[r²SCAN] CaZrTi₂O₇ [C2, #5] (remark: without LO-TO splitting): highest zone-center phonon = 862 cm⁻¹
[GGA-PBEsol] MgHg₂Zn₂S₅ [R3m, #160] (remark: without LO-TO splitting): highest zone-center phonon = 375 cm⁻¹
[GGA-PBEsol] PdCu [C2/m, #12], lattice fixed to that of PdAu (remark: without LO-TO splitting): highest zone-center phonon = 141 cm⁻¹
[PET-MAD-S 1.6 (machine-learned potential)] Fr₅CuO₂Te [P4/mmm, #123], -1% (110) biaxial strain (remark: without LO-TO splitting): highest zone-center phonon = 647 cm⁻¹
[GGA-PBEsol] WTa₂Al [P4₂/mmc, #131] (remark: without LO-TO splitting): highest zone-center phonon = 325 cm⁻¹
[LDA] PbBi2O4 [R-3m] (remark: without LO-TO splitting): highest zone-center phonon = 615 cm⁻¹
[PET-OMAD-S (machine-learned potential)] K₂SnNbO₆ [Fm3̄m, #225] (remark: without LO-TO splitting): highest zone-center phonon = 809 cm⁻¹
[r²SCAN] K₂NaLiZn₂Se₄ [C222, #21] (remark: without LO-TO splitting): highest zone-center phonon = 396 cm⁻¹
[GGA-PBEsol] SnGeSi₄ [I4̄m2, #119], shear strain of +1.2% between the [110] and [001] directions (remark: without LO-TO splitting): highest zone-center phonon = 462 cm⁻¹
[rVV10] TiSn₂Se₆ [C2/m, #12] (remark: without LO-TO splitting): highest zone-center phonon = 243 cm⁻¹
[GGA-PBEsol] TiNi₄Ga [Cmmm, #65] (remark: without LO-TO splitting): highest zone-center phonon = 419 cm⁻¹
[EAM (force field)] Ni₄Au [R3̄m, #166], under 4 GPa pressure (remark: without LO-TO splitting): highest zone-center phonon = 304 cm⁻¹
[r²SCAN] MgVFe₄ [F4̄3m, #216], lattice fixed to that of MgTiFe₄ (remark: doubtful; without LO-TO splitting): highest zone-center phonon = 374 cm⁻¹
[GGA-PBEsol] Ra₂SrS₃ [Immm, #71] (remark: without LO-TO splitting): highest zone-center phonon = 210 cm⁻¹
[HSEsol] YScSi [P4/nmm, #129] (remark: without LO-TO splitting): highest zone-center phonon = 279 cm⁻¹
[PET-OMat-S (machine-learned potential)] TaRu₃Ge₂ [P4/mmm, #123], +1.6% strain applied along the [001] axis (remark: without LO-TO splitting): highest zone-center phonon = 246 cm⁻¹
[HISS+SOC] Sr2CuInO3Se [P4/nmm] (remark: without LO-TO splitting): highest zone-center phonon = 646 cm⁻¹
[GGA-PBEsol] Ca₂Pt₃Cu [R3̄m, #166] (remark: without LO-TO splitting): highest zone-center phonon = 249 cm⁻¹
[GGA-PBEsol] Ba₄PoTe₃ [Pm3̄m, #221] (remark: without LO-TO splitting): highest zone-center phonon = 100 cm⁻¹
[r²SCAN] SrAgSi [P63/mmc] (remark: without LO-TO splitting): highest zone-center phonon = 281 cm⁻¹
[GGA-PBEsol] CsPbAlCl₆ [P312, #149] (remark: without LO-TO splitting): highest zone-center phonon = 338 cm⁻¹
[MACE-MPA-0 (machine-learned potential)] Hf₃RuCN₃ [Pm3̄m, #221], lattice fixed to that of Hf₃ZrCN₃ (remark: without LO-TO splitting): highest zone-center phonon = 410 cm⁻¹
[PET-OMAD-S (machine-learned potential)] Ga₂PN [P4/mmm, #123], +2.4% (001) biaxial strain (remark: without LO-TO splitting): highest zone-center phonon = 434 cm⁻¹
[HSE] Al [R-3m] (remark: without LO-TO splitting): highest zone-center phonon = 436 cm⁻¹
[PET-MAD-S 1.6 (machine-learned potential)] FrCs₂TaO₄ [I4̄2m, #121] (remark: without LO-TO splitting): highest zone-center phonon = 827 cm⁻¹
[GGA-PBEsol] CdNiOS [P4/nmm, #129] (remark: without LO-TO splitting): highest zone-center phonon = 555 cm⁻¹
[PET-OMAD-S (machine-learned potential)] Si [Ia-3], at 2 GPa (remark: without LO-TO splitting): highest zone-center phonon = 478 cm⁻¹; vs lab value: Si (Fd-3m) at ambient pressure: highest zone-centre phonon = 520.9 cm⁻¹ (Raman)
[HSE12] Ca₂ScC₃ [Immm, #71] (remark: without LO-TO splitting): highest zone-center phonon = 1473 cm⁻¹
[r²SCAN] Cs₂Ta₂TeSSe₄ [P1, #1] (remark: without LO-TO splitting): highest zone-center phonon = 383 cm⁻¹
[GGA-PBEsol] La₂TaNb₃Co₄ [C222, #21] (remark: without LO-TO splitting): highest zone-center phonon = 264 cm⁻¹
[GGA-PBEsol] FrK₃I₄ [Cmmm, #65] (remark: without LO-TO splitting): highest zone-center phonon = 116 cm⁻¹
[PET-MAD-S 1.6 (machine-learned potential)] Si₃C₂Ge [I4̄m2, #119] (remark: without LO-TO splitting): highest zone-center phonon = 773 cm⁻¹